DFT results

Within PBE+U, TaMn3B4O12 (R32, No. 155) is found to have a volume of 10 Å³ per atom.
In experiments on BaH2 (Pnma), the volume is 18.54 Å³/atom (diffraction). BaH2 (Pnma, No. 62) was studied in r2SCAN meta-GGA, where its volume equals 18 Å³ per atom.
Experiment gives CaAl2 (Fd-3m) a volume of 21.49 Å³/atom (diffraction). Within AM05, C15 CaAl2 (Fd-3m, No. 227) is found to have a volume of 21 Å³ per atom.
Within PET-MAD-S 1.6 (machine-learned potential), CdSnN2 (P3m1) (at 3 GPa) is found to have a volume of 15 Å³ per atom.
Within PET-OMAD-S (machine-learned potential), HfZrCN (P3m1) is found to have a volume of 12 Å³ per atom.
Ge2ZrTiO6 (R3m, No. 160) was studied in optB88-vdW, where its volume equals 13 Å³ per atom.
Within Stillinger-Weber (force field), ordered Cd0.5Hg0.5Te (Pmc21, No. 26) (+3.6% strain applied along the [100] axis) is found to have a volume of 34 Å³ per atom.
MoWSe6 (P4mm) was studied in DFT (PBEsol), where its volume equals 33 Å³ per atom.
As measured, MnPtSb (F-43m) has a volume of 19.86 Å³/atom (diffraction). half-Heusler MnPtSb was studied in DFT (PBE), where its volume equals 20 Å³ per atom.
Within r2SCAN meta-GGA, ordered Ge0.25Si0.75 (P3m1, No. 156) is found to have a volume of 21 Å³ per atom.
AgNiAsCl (R3m, No. 160) (-1.5% (0001) biaxial strain) was studied in vdW-DF-cx, where its volume equals 17 Å³ per atom.
Within DFT (PBEsol), Mg2ZrTiO6 (P4/mmm, No. 123) is found to have a volume of 12 Å³ per atom.